First-principles data

Task: estimate the r2SCAN+SOC result for Ru2Co3Ag (space group P4/mmm, No. 123) (remark: doubtful).
Answer: near-Fermi-level density of states (DOS, window half-width ≈ 0.2 eV) 1.010 states/eV per atom

Task: estimate the WC result for LaNi2As2 (space group I4/mmm) (-0.75% biaxial strain in the (001) plane).
Answer: near-Fermi-level density of states (DOS, window half-width ≈ 0.2 eV) 0.560 states/eV per atom

Task: estimate the rMS-RPBEl result for Ni3B (space group R-3c, No. 167) (at the lattice parameters of Ni3C).
Answer: near-Fermi-level density of states (DOS, window half-width ≈ 0.2 eV) 0.476 states/eV per atom

Q: What does LDA give for bcc Mo ([001] axis strained uniaxially by -3%)?
A: The near-Fermi-level density of states (DOS, window half-width ≈ 0.2 eV) is 0.651 states/eV per atom, the mean Fermi velocity ⟨vF⟩ is 7.840 10⁵ m/s, the direction-averaged Drude plasma frequency is 8.805 eV, the bare in-plane plasma frequency ωp,ab is 8.746 eV, the ωp ∥ c is 8.922 eV and the direction-averaged ρλ is 5.823 10⁻¹⁶ Ω m².
In the lab, Mo (Im-3m) shows a product of resistivity and mean free path of 7.7 10⁻¹⁶ Ω m² (film, 295 K, by Fuchs' model, Fuchs-Sondheimer fit of resistivity against thickness). In the lab, unstrained Mo (Im-3m) shows a plasma energy of 5.78 eV (from infrared Drude fit, optical), a plasma energy of 7.46 eV (by Drude fit to optical constants) and a plasma energy of 7.5 eV.

Q: What does r2SCAN give for BaCu2AsP (space group I4mm, No. 107) (at the lattice parameters of BaRh2AsP)?
A: The near-Fermi-level density of states (DOS, window half-width ≈ 0.2 eV) is 0.517 states/eV per atom, the direction-averaged Drude plasma frequency is 4.280 eV, the bare in-plane plasma frequency ωp,ab is 4.671 eV, the ωp ∥ c is 3.364 eV, the direction-averaged ρλ is 15.07 10⁻¹⁶ Ω m² and the ρ0λ within the basal plane is 12.69 10⁻¹⁶ Ω m².

Q: What does r2SCAN+SOC give for Sc3Pb (space group Pm-3m)?
A: The near-Fermi-level density of states (DOS, window half-width ≈ 0.2 eV) is 2.164 states/eV per atom.

Q: What does optB86b-vdW+SOC give for MnPd5 (space group Cmmm, No. 65)?
A: The near-Fermi-level density of states (DOS, window half-width ≈ 0.2 eV) is 1.141 states/eV per atom, the maximum spin magnetic moment on a single atom is 3.873 μ_B and the highest atom-resolved orbital moment mL in absolute value is 0.012 μ_B.

Q: What does LDA give for Sc3Zr (space group P4/mmm)?
A: The near-Fermi-level density of states (DOS, window half-width ≈ 0.2 eV) is 1.433 states/eV per atom and the mean Fermi velocity ⟨vF⟩ is 2.372 10⁵ m/s.